With HSE06, we obtain for the (100) face of Ru₂BaO₆ (Pbam, no. 55) (6.0 Å film) a calculated bandgap energy of 0.00 eV.

Calculations on an ultrathin sheet of InBr₃ (indium tribromide) (C2/m, no. 12) (3 layers) with BEEF-vdW yield a valence band maximum below the vacuum level of 7.58 eV.

Calculations on iridium on the rhodium site (IrRh) in InRh₃Mg₃ (R3̄m, no. 166) (1 in 12) with r2SCAN yield a unit-cell edge length a of 8.804 Å, a c-axis lattice parameter of 5.364 Å, an average distance from the dopant site to its 8 nearest neighbors of 2.692 Å and a change in cell volume per atom of 0.055 %.

Calculations on HgIn2S4 (I41/amd) with PBEsol yield a calculated maximum bandgap in the neighbourhood of the Fermi energy of 0.453 eV and a calculated energy gap between occupied and unoccupied states of 0.453 eV. Experimentally, HgIn2S4 (Fd-3m) has a band gap of 1.64 eV (300 K, optical transmission).